DFT results

crystal & space group & experimental value & functional & mean atomic volume [Å3/atom] \\
\hline
alpha-Sm & - & volume = 33.12 Å³/atom (diffraction) & RPBE & 36 \\
BaSnS$_{2}$ & P2$_{1}$/c & volume = 28.57 Å³/atom (diffraction) & rVV10 & 30 \\
α-MnSO$_{4}$ & - & volume = 12.09 Å³/atom (diffraction) & vdW-DF2 & 13 \\
perovskite KNiF$_{3}$ & Pm-3m & - & PBE+D3 & 13 \\
tetragonal BiOCl & - & volume = 18.49 Å³/atom (293 K, diffraction) & DFT (PBE) & 21 \\
alpha-Mg$_{3}$Sb$_{2}$ & - & volume = 26.18 Å³/atom (diffraction) & PBE+D3 & 25 \\
BaTm$_{2}$ZnO$_{5}$ & Pnma & volume = 13.57 Å³/atom (diffraction) & r2SCANh & 13 \\
LiBaB9O15 & R-3c & volume = 11.43 Å³/atom (diffraction) & LAK & 12 \\
FeB-type YNi & Pnma & volume = 20.34 Å³/atom (diffraction) & vdW-DF3-opt2 & 20 \\
NiO & Fm-3m & volume = 9.08 Å³/atom (diffraction) & r2SCANh & 9 \\
Mn3Ta2O8 & I41/a & volume = 11.81 Å³/atom (100 K, diffraction) & RPBE & 13 \\
monoclinic CuF2 & P21/c & volume = 11.57 Å³/atom (diffraction) & revTPSS & 12 \\
Ba$_{2}$TbNbO$_{6}$ & I4/m & volume = 15.19 Å³/atom (diffraction) & DFT (PBEsol) & 15 \\
defect chalcopyrite HgGa2Se4 & I-4 & - & vdW-DF2 & 29 \\
Heusler Rh2CuSn & Fm-3m & volume = 14.51 Å³/atom (diffraction) & rVV10 & 15 \\
La$_{3}$CuO$_{2}$S$_{3}$ & Pnma & volume = 19.20 Å³/atom (diffraction) & DFT (PBEsol) & 19 \\